Computed values

crystal	space group	case	functional	remark	result	experiment
R8 elemental tin	No. 148	-	DFT (PBEsol)	-	density of states within about 0.2 eV of the Fermi level 0.214 states/eV per atom; shear modulus (Hill average) 19.00 GPa; Young's modulus (Hill average) 48.48 GPa; elastic constant C11 67.67 GPa; elastic constant C12 30.67 GPa; elastic constant C13 20.06 GPa	Sn (I41/amd): Young's modulus 50 GPa; Sn (β, I41/amd): shear modulus 18.4 GPa (293 K)
BaSrZr2Te6	P-6m2	-	revPBE	-	density of states within about 0.2 eV of the Fermi level 0.420 states/eV per atom	-
GeN2Ti	No. 166	-	r2SCAN meta-GGA	doubtful	density of states within about 0.2 eV of the Fermi level 0.129 states/eV per atom	-
BiNbO6Pb2	No. 123	-	WC	-	density of states within about 0.2 eV of the Fermi level 0.220 states/eV per atom	-
WC-type tantalum(III) nitride	-	ε_[1-100] = +0.8%, uniaxial	r²SCAN+SOC	-	density of states within about 0.2 eV of the Fermi level 0.018 states/eV per atom	-
BaPPd2Sb	No. 99	-	DFT (PBE)	doubtful	density of states within about 0.2 eV of the Fermi level 0.393 states/eV per atom	-
BaFe2HfO6	No. 155	-	WC	-	density of states within about 0.2 eV of the Fermi level 0.427 states/eV per atom; spin polarisation near the Fermi level -68.50 %; largest spin moment on one atom 2.589 μB	-
PtRhTa6	No. 123	-	DFT (PBE)	-	density of states within about 0.2 eV of the Fermi level 0.823 states/eV per atom	-
SeTeTi	No. 187	constrained to the MoSeTe lattice	PW91	-	density of states within about 0.2 eV of the Fermi level 0.706 states/eV per atom	-
HfTi3Si2Ge2	Pm	-2.25% biaxial strain in the (001) plane	DFT (PBE)	-	density of states within about 0.2 eV of the Fermi level 0.341 states/eV per atom	-
fcc copper	-	-	DFT-LDA	-	density of states within about 0.2 eV of the Fermi level 0.298 states/eV per atom; mean Fermi velocity 10.95 10⁵ m/s; shear modulus (Hill average) 61.70 GPa; Young's modulus (Hill average) 166.1 GPa; Poisson's ratio (Hill average) 0.346; longitudinal speed of sound in a polycrystal 5.250 km/s	shear modulus 47 GPa (298 K), Young's modulus 120 GPa (293 K, soft), Poisson's ratio 0.34 (polycrystal, 295 K), longitudinal speed of sound 4760 m/s (fcc)
As2Cl2NbSb	No. 156	constrained to the SbNbP2Cl2 lattice	r2SCAN meta-GGA	-	density of states within about 0.2 eV of the Fermi level 0.619 states/eV per atom	-